In experiments on unstrained KBr (Fm-3m), the Young's modulus is 27 GPa, the C11 is 35 GPa (single crystal, 298 K, adiabatic) and the C44 is 5.05 GPa (adiabatic). In experiments on unstrained KBr (NaCl structure, Fm-3m), the shear modulus is 7.86 GPa (polycrystal, 298 K, Voigt-Reuss-Hill average of single-crystal constants, from single-crystal elastic constants). In experiments on unstrained KBr (NaCl type, Fm-3m), the C12 is 5.8 GPa (single crystal, 298 K, adiabatic). When cubic potassium bromide (KBr) (Fm-3m) (same cell size and shape as KI) is calculated with DFT (PBE), the isotropic shear modulus μ (Hill approximation) is 4.05 GPa, the Hill Young's modulus EH is 9.22 GPa, the c11 is 7.66 GPa, the c12 is 2.52 GPa and the c44 is 5.50 GPa.
Experimentally, Bi (phase not stated) has a band gap of 0.8 eV (monolayer, planar honeycomb bonded to SiC(0001), topologically nontrivial gap). When simple cubic elemental bismuth (Pm-3m) (3 GPa) is calculated with r2SCAN+rVV10, the theoretical Eg is 0.00 eV.
We ran DFT (PBEsol) on rhombohedral GaScAl2O6 (R3) (+1.6% (11-20) biaxial strain) (remark: doubtful) and found that its direction-averaged hole mass mh (harmonic mean) is 1.671 m₀.
We ran r2SCAN meta-GGA on Ag2Cu3InSn2 (Pm) and found that its volume is 18.0 Å^3/atom.
When rhombohedral Fe2Co3Ni3 (R-3m) is calculated with DFT (PBEsol), the length of lattice vector a is 3.946 Å, the cell length c is 19.10 Å, the D_calc is 8.987 g/cc and the mean distance to the closest neighbouring atom is 2.371 Å.
When monoclinic Li3Mn2FeO6 (C2/m) is calculated with PBE+U, the length of lattice vector a is 12.61 Å, the b-axis length is 3.056 Å, the cell length c is 6.063 Å and the lattice angle β of the conventional cell is 104.3 deg.
We ran PET-OMat-S (machine-learned potential) on InGa4PSb4 (R3m) (+3% biaxial strain in the (10-10) plane) and found that its total energy per atom referenced to zero strain is 13.95 meV per atom and its direction-averaged in-plane stress σip (positive for tension) is 2.435 GPa.
We ran DFT (PBE) on ScVMnCo (P4mm) and found that its mean Fermi velocity ⟨vF⟩ is 2.359 10⁵ m/s.
We ran DFT (PBE) on GeSi2O6 (C2) (+2% uniaxial strain along [001]) and found that its theoretical minimum direct energy gap is 5.055 eV.
Experiment gives YNbO4 (C2/c) at ambient pressure a volume of 12.36 Å³/atom (diffraction). We ran MACE-MPA-0 (machine-learned potential) on orthorhombic yttrium orthoniobate (YNbO4) (Cmmm) (12 GPa) and found that its volume is 12.9 Å^3/atom.
We ran DFT (PBE) on cubic BaWF6 (Fm-3m) and found that its density of states N(E) averaged over approximately EF ± 0.2 eV is 1.799 states/eV per atom.
We ran rev-vdW-DF2 on orthorhombic BaCdOTe (Cmcm) and found that its formation enthalpy is -1.50 eV per atom.
When orthorhombic RuAsP (Pmn2_1) (uniaxial strain ε = -1.5% along [001]) is calculated with HSE06 hybrid DFT, the theoretical minimum direct energy gap is 1.479 eV.
When rhombohedral CdPO3 (R3) (+2.4% [0001] uniaxial strain, lateral dimensions fixed) is calculated with DFT (PBEsol), the mean distance to the closest neighbouring atom is 1.693 Å, the shortest center-to-vertex distance in the O coordination polyhedron is 1.494 Å and the maximum first-shell bond length around oxygen is 1.620 Å.
When BaLi2SnSe4 (I-42m) is measured, the band gap is 2.18 eV (powder). We ran HSE06@PBE on tetragonal BaLi2SnSe4 (I-42m) and found that its theoretical Eg is 2.49 eV.
We ran MACE-MPA-0 (machine-learned potential) on cubic Na4MoWO8 (F-43m) (uniaxial strain ε = +1.2% along [110]) and found that its volume is 14.2 Å^3/atom.
When tetragonal LaIrIn5 (P4/mmm) (+1.6% (001) biaxial strain) is calculated with DFT (PBEsol), the density of states N(E) averaged over approximately EF ± 0.2 eV is 0.342 states/eV per atom, the total energy per atom referenced to zero strain is 4.957 meV per atom and the direction-averaged in-plane stress σip (positive for tension) is 2.114 GPa.
When rhombohedral antimony(III) selenide (R-3m) is calculated with DFT-LDA, the c44 is 47.17 GPa.
When tetragonal Nb8Ni2AlSi (P422) is calculated with DFT (PBEsol), the density of states N(E) averaged over approximately EF ± 0.4 eV is 0.880 states/eV per atom.
When Li2Co3VO8 (R-3m) is calculated with DFT (PBE), the D_calc is 4.674 g/cc, the mean distance to the closest neighbouring atom is 1.912 Å, the length of lattice vector a is 5.779 Å, the cell length c is 13.62 Å and the average of the 6 shortest interatomic distances from the V site is 1.909 Å.
We ran r2SCAN meta-GGA on Lu3PbS4 (Pm-3m) and found that its density of states N(E) averaged over approximately EF ± 0.2 eV is 0.409 states/eV per atom, its isotropic shear modulus μ (Hill approximation) is 42.49 GPa, its Hill Young's modulus EH is 110.1 GPa, its c11 is 208.5 GPa, its c12 is 30.17 GPa and its c44 is 24.55 GPa.
When rhombohedral Pb2SnTiO6 (R3m) is calculated with r2SCAN0, the theoretical minimum direct energy gap is 5.167 eV.
Experimentally, PbZrO3 (Amm2) has a volume of 14.36 Å³/atom (diffraction). We ran CHGNet 0.3.0 (machine-learned potential) on orthorhombic lead zirconium oxide (PbZrO3) (Amm2) and found that its volume is 15.3 Å^3/atom.
When MgSiO3 (enstatite, Pbca) is measured, the band gap is 8.8 eV (300 K, normal-incidence specular reflectance). When high-temperature clinoenstatite (magnesium metasilicate) is calculated with DFT-LDA, the theoretical minimum direct energy gap is 4.888 eV.
When cubic TiS2 (Fd-3m) is calculated with DFT (PBE), the softest optical mode frequency at q = 0 (negative if unstable) is -67.67 1/cm.
As measured, unstrained MgTiO3 (R-3) has a band gap of 3.7 eV (298 K). When geikielite (MgTiO3) (R-3) (+1% biaxial strain in the (0001) plane) is calculated with GLLB-SC, the theoretical minimum direct energy gap is 5.881 eV.
When tetragonal hafnium titanate (HfTiO4) (P-4m2) (3 GPa) is calculated with GLLB-SC (remark: doubtful), the me* is 1.55 m₀.
When orthorhombic titanium monosilicide (TiSi) (Cmmm) is calculated with DFT (PBE), the maximum first-shell bond length around silicon is 2.841 Å.
Experimentally, Ta2O5 (phase not stated) has a formation enthalpy of -2050 kJ/mol, or -3.04 eV/atom (293 K). We ran r2SCAN meta-GGA on orthorhombic tantalum(V) oxide (Ta2O5) (Pbam) (remark: doubtful: it includes the strain energy of another functional's geometry) and found that its formation enthalpy is -2.99 eV per atom.
We ran PET-OMat-S (machine-learned potential) on cubic LiIrAl2 (Fm-3m) and found that its longitudinal wave velocity of the polycrystalline aggregate is 5.319 km/s, its isotropic aggregate VS is 2.819 km/s and its θD from elastic constants is 391.6 K.
We ran r2SCAN meta-GGA on NaInPI (R3m) and found that its me* is 0.38 m₀.
We ran DFT (PBE) on Al2SeS (Pmn21) (remark: without LO-TO splitting) and found that its highest-frequency Γ mode without LO–TO splitting is 457 1/cm.